## Sr2MnSbO6 [I4/m]
PBE results
largest atomic moment: 3.08 μB
magnetisation: 0.00 T
lead of parallel spins over the best other order: -10 meV per magnetic atom

## GdIr2B2 [Fddd]
r2SCAN results
largest atomic moment: 7.10 μB
magnetisation: 1.16 T
size of the spin polarisation at Fermi level: 23 %
lead of parallel spins over the best other order: 6 meV per magnetic atom

## rhombohedral LiSr(O2)3 [R-3]
PBE results
largest atomic moment: 0.32 μB
magnetisation: 0.37 T
size of the spin polarisation at Fermi level: 100 %
lead of parallel spins over the best other order: 37 meV per magnetic atom

## orthorhombic VAsO4 [Cmcm]
r²SCAN+U results
largest atomic moment: 1.51 μB
magnetisation: 0.00 T
lead of parallel spins over the best other order: -22 meV per magnetic atom

## rhombohedral MnGeF6 [R-3]
r²SCAN+U results
largest atomic moment: 4.29 μB
magnetisation: 0.00 T
lead of parallel spins over the best other order: -2 meV per magnetic atom

## TiAuGa [P63/mmc]
r2SCAN results
largest atomic moment: 0.93 μB
magnetisation: 0.00 T
size of the spin polarisation at Fermi level: 0.0 %
lead of parallel spins over the best other order: -21 meV per magnetic atom

## cubic U4CN3 [Pm-3m]
r2SCAN results
largest atomic moment: 1.56 μB
magnetisation: 0.00 T
size of the spin polarisation at Fermi level: 0.0 %
lead of parallel spins over the best other order: -25 meV per magnetic atom

## AlMoCl6 [R-3]
r²SCAN+U+rVV10 results
largest atomic moment: 2.10 μB
magnetisation: 0.00 T
lead of parallel spins over the best other order: -63 meV per magnetic atom

## monoclinic Ca2Fe7O12 [C2/m]
r²SCAN+U results
remark: the magnetic order is undecided
largest atomic moment: 3.98 μB
magnetisation: 0.00 T
lead of parallel spins over the best other order: -32 meV per magnetic atom

## CaIrO4 [Fdd2]
r2SCAN results
largest atomic moment: 0.89 μB
magnetisation: 0.00 T
lead of parallel spins over the best other order: -68.4 meV per magnetic atom

## monoclinic Eu2H3S3Cl [Pm]
r²SCAN+rVV10 results
largest atomic moment: 6.84 μB
magnetisation: 0.88 T
lead of parallel spins over the best other order: 2 meV per magnetic atom

## rhombohedral Ba3Mn2RuO9 [R3m]
r²SCAN+U results
largest atomic moment: 2.54 μB

## orthorhombic La2GaGe2 [Immm]
r2SCAN results
largest atomic moment: 0.06 μB
magnetisation: 0.03 T
size of the spin polarisation at Fermi level: 22 %
lead of parallel spins over the best other order: 2 meV per magnetic atom

## trigonal Mn3As2 [P-3m1]
r2SCAN results
largest atomic moment: 4.30 μB
magnetisation: 0.00 T
size of the spin polarisation at Fermi level: 0.0 %
lead of parallel spins over the best other order: -333.9 meV per magnetic atom
observed: Mn3As2 (C2/m): ordered moment = 4.48 μB (for Mn, give or take 0.13, the largest of four Mn sites, at 3 K, by neutron diffraction, on a powder), net moment = 0.198 μB/atom (in a field of 10 kOe, at a low temperature, by magnetometry, on a powder)

## orthorhombic PbCrO3 [Pnma]
r²SCAN+U results
largest atomic moment: 2.24 μB
magnetisation: 0.44 T
size of the spin polarisation at Fermi level: 21 %
lead of parallel spins over the best other order: 64 meV per magnetic atom
observed: PbCrO3 (perovskite, Pm-3m): ordered moment = 1.9 μB (for Cr, neutron diffraction)

## monoclinic K2AgV2F14 [P2_1]
r²SCAN+U+rVV10 results
largest atomic moment: 0.45 μB
magnetisation: 0.00 T
lead of parallel spins over the best other order: -73 meV per magnetic atom

## orthorhombic ScMoBr6 [Pmma]
r²SCAN+U results
largest atomic moment: 2.29 μB
magnetisation: 0.00 T
lead of parallel spins over the best other order: -102 meV per magnetic atom

## cubic CsFeTiO4 [F-43m]
r²SCAN+U results
largest atomic moment: 3.75 μB
magnetisation: 0.00 T
lead of parallel spins over the best other order: -8 meV per magnetic atom

## G-phase Sc6Ni16Ge7
r2SCAN results
remark: the magnetic order is undecided
largest atomic moment: 0.04 μB
magnetisation: 0.03 T
size of the spin polarisation at Fermi level: 1 %
lead of parallel spins over the best other order: 3 meV per magnetic atom

## HeCoF3 [P-6]
r²SCAN+U results
largest atomic moment: 3.12 μB
magnetisation: 0.00 T
lead of parallel spins over the best other order: -149 meV per magnetic atom

## tetragonal FeOsO4 [P-42_1m]
r²SCAN+U results
largest atomic moment: 3.91 μB
magnetisation: 0.00 T
lead of parallel spins over the best other order: -112 meV per magnetic atom

## tetragonal KN2 [I4/mmm]
r2SCAN results
remark: the magnetic order is undecided
largest atomic moment: 0.08 μB
magnetisation: 0.12 T
size of the spin polarisation at Fermi level: 40 %
lead of parallel spins over the best other order: 2.1 meV per magnetic atom

## orthorhombic Cu2FeO3 [Cmc2_1]
r2SCAN results
largest atomic moment: 3.48 μB
magnetisation: 0.00 T
size of the spin polarisation at Fermi level: 0.0 %
lead of parallel spins over the best other order: -52 meV per magnetic atom

## orthorhombic KMo2O5 [Cmmm]
r²SCAN+U results
largest atomic moment: 0.83 μB
magnetisation: 0.00 T
size of the spin polarisation at Fermi level: 0.0 %
lead of parallel spins over the best other order: -54 meV per magnetic atom